Calculated properties

Task: estimate the GGA-PBE result for HfTiSi2 (Pmn21).
Answer: formation energy -0.83 eV per atom

Q: What does GGA-PBEsol give for Mg3SbAs (Cmme)?
A: The bulk modulus is 45 GPa.

Q: What does GGA-PBE give for Pd (Fm-3m)?
A: The volume is 15.3 Å³ per atom.
In experiments on it, the volume is 14.75 Å³/atom (diffraction).

Task: estimate the GGA-PBEsol result for the (10-10) surface of AgCl (P63mc) (3.6 Å film).
Answer: mean distance to the nearest neighbour 2.453 Å, distance between the film's outermost nuclei 1.728 Å and shortest distance between two atoms 2.453 Å

Q: What does r²SCAN give for a neutral O vacancy defect (Vac_O) (site 1 of 6) in ordered Mg0.5Zn0.5O (P3m1) (48-atom cell)?
A: The mean outward shift of the defect site's first shell of neighbours is 0.018 Å and the largest shift of a host atom is 0.018 Å.

Q: What does r²SCAN give for ordered BaSe1.5S0.5 (Pc) (remark: doubtful)?
A: The mean electronic relative permittivity is 5.673 and the long-wavelength refractive index (mean over directions) is 2.382.

Task: estimate the HSE06@PBE result for LuNbO4 (P21).
Answer: calculated smallest direct gap 5.053 eV

Q: What does GGA-PBEsol give for ordered Sn0.25Ge0.125Si0.625 (Cm)?
A: The calculated gap between filled and empty levels is 0.000 eV.

Q: What does GGA-PBE give for a tantalum pentoxide(010) slab (Pmmn) (6.5 Å film) (remark: doubtful: it includes the strain energy of another functional's geometry)?
A: The surface energy is 0.65 J/m².

Q: What does PET-OMAD-S+D3(BJ) (machine-learned potential) give for ScBiSb2Te6 (Cm)?
A: The volume is 29.5 Å³ per atom.

Q: What does GGA-PBE give for neutral H at an interstitial site (H_i) in ordered Si0.5Ge0.5 (Pm) (32-atom cell)?
A: The largest shift of a host atom is 0.467 Å.

Q: What does GGA-PBEsol give for a neutral Al vacancy (site 6 of 8) in Ti3MoAl8 (Imm2) (24-atom cell)?
A: The density of states within about 0.4 eV of the Fermi level is 0.588 states/eV per atom.

Q: What does SCAN give for a neutral O vacancy defect (Vac_O) in Ge2N2O (Cmc2_1) (30-atom cell)?
A: The calculated widest gap near the Fermi level is 3.095 eV and the calculated gap between filled and empty levels is 3.095 eV.

Task: estimate the GGA-PBE result for Al5InN6 (P31m).
Answer: bulk modulus 180 GPa

Task: estimate the GGA-PBEsol result for ordered AlP0.2Sb0.2As0.6 (P1).
Answer: lattice constant a 4.056 Å, lattice constant b 5.716 Å and lattice constant c 10.74 Å

Task: estimate the GGA-PBEsol result for the (11-20) surface plane of HfMoN2 (hafnium molybdenum nitride) (P-6m2) (3.6 Å film).
Answer: work function 3.22 eV